## In2GaAlP4 (P-4m2, #115)
LDA results
heat of formation: -0.35 eV atom⁻¹

## BaLu2Se4 (Fd-3m)
r2SCAN+D3(BJ)-ATM results
remark: without LO-TO splitting
highest optical phonon frequency at Γ: 202 cm⁻¹

## IrRhCdGa (F-43m, #216)
PBEsol results
volume: 14.8 Å³/atom

## Zr3Ge (Pm-3m, #221)
r2SCAN results
DOS near E_F (about ±0.2 eV): 0.957 states/eV per atom
average v_F: 3.781 10⁵ m/s
isotropically averaged Drude plasma energy: 4.608 eV
bulk resistivity × MFP, directional mean: 11.08 10⁻¹⁶ Ω m²

## AuAg3 (I4/mmm), -1% biaxial strain in the (001) plane
r2SCAN+D3(BJ)-ATM results
volume: 17.0 Å³/atom

## KYO2 (P63/mmc)
HISS+SOC results
calculated minimum vertical band gap: 6.621 eV

## HfTi3C2 (Pm, #6)
r2SCAN results
volume: 14.0 Å³/atom

## Sc3AlN (Pm-3m)
PET-OMat-S (machine-learned potential) results
volume: 17.3 Å³/atom

## CuO (F-43m, #216)
PBEsol results
volume: 11.0 Å³/atom
lab value: CuO (C2/c): volume = 10.11 Å³/atom (diffraction)

## Y3Ni2CuAl3 (P-62m, #189)
MACE-MPA-0 (machine-learned potential) results
remark: without LO-TO splitting
highest optical phonon frequency at Γ: 260 cm⁻¹

## Ga2Al2BiSb3 (C2)
r2SCAN results
volume: 29.9 Å³/atom

## Sc3CoNi2 (P4/mmm, #123)
r2SCAN results
remark: doubtful
lowest zone-center optical phonon frequency (negative if imaginary): 104.2 cm⁻¹

## Ca2AuMg (P4/mmm, #123)
rev-vdW-DF2 results
DOS near E_F (about ±0.2 eV): 0.764 states/eV per atom
average v_F: 5.270 10⁵ m/s

## Pb2SiGe3 (Cm, #8)
PET-OMAD-S (machine-learned potential) results
remark: without LO-TO splitting
highest optical phonon frequency at Γ: 352 cm⁻¹

## CaMnBrCl5 (P1, #1)
r2SCAN+rVV10 results
volumetric mass density: 2.769 g/cm^3
mean distance to the closest neighbouring atom: 2.355 Å
lattice parameter a: 6.108 Å
b-axis length: 6.475 Å
length of lattice vector c: 6.560 Å
mean Cl NN distance: 2.286 Å

## GaBAs2 (R3m), at 7.5 GPa
HSE06 results
lowest zone-center optical phonon frequency (negative if imaginary): 85.92 cm⁻¹

## Ba2NiCuAs2 (P-6m2, #187), fixed Ba2NiAuAs2 cell
PBEsol results
ρ_0λ within the basal plane: 17.44 10⁻¹⁶ Ω m²

## NiSbO2 (C2221), +1% uniaxial strain along [100]
MACE-MPA-0 (machine-learned potential) results
remark: doubtful: it relaxed to a cell whose proportions differ from the given one's by over 8%
strain energy: 0.189 meV per atom
uniaxial stress σ (positive in tension): 0.373 GPa

## TiV2Si6 (C222)
BEEF-vdW results
volume: 13.1 Å³/atom

## Al7NP3As3 (R3m, #160)
HISS results
calculated minimum vertical band gap: 1.394 eV
directionally averaged hole effective mass (harmonic mean): 0.360 m_e

## CsSrH2F (P4/mmm, #123), 1 GPa
r2SCAN+D3(BJ)-ATM results
remark: without LO-TO splitting
highest optical phonon frequency at Γ: 1145 cm⁻¹

## InSbNAs (R3m, #160), fixed InGaNAs cell
HSE06 results
DOS near E_F (about ±0.2 eV): 0.249 states/eV per atom

## Hf3Zn2CdGa6 (C2/m, #12)
PET-OMat-S (machine-learned potential) results
v_t (polycrystal): 2.245 km/s
θ_D from the mean sound velocity: 287.8 K

## TiWVC3 (P3m1, #156)
r2SCAN+rVV10 results
volume: 9.7 Å³/atom

## MgHfN2 (R-3m, #166)
LDA results
calculated energy gap: 1.11 eV

## WSi5C6 (C222, #21)
PBEsol results
heat of formation: 0.09 eV atom⁻¹

## CsAcF4 (P4/mmm), +3% uniaxial strain along [001], other dimensions held
HSE06 results
calculated minimum vertical band gap: 8.039 eV

## InBNP (R3m, #160), 15 GPa
r2SCAN results
volume change: -8.681 %

## VSn2Se4Te2 (C2/m), on the lattice of VPt2Se4Te2
HSE06 results
magnetization M: 0.22 μB per atom

## YInSe2 (R-3m, #166)
r2SCAN results
θ_D from the mean sound velocity: 230.4 K

## BaMgAl3 (I-4m2, #119), fixed BaMgGa3 cell
PBEsol results
300 K lattice-scattering resistivity in the basal plane: 16.28 μΩ-cm
phonon contribution to the c-axis resistivity at 300 K: 28.57 μΩ-cm
electron-phonon coupling strength λ: 0.267
electronic mean free path at T = 300 K: 11.46 nm

## ZrTiMoPd (F-43m, #216)
r2SCAN results
volume: 16.9 Å³/atom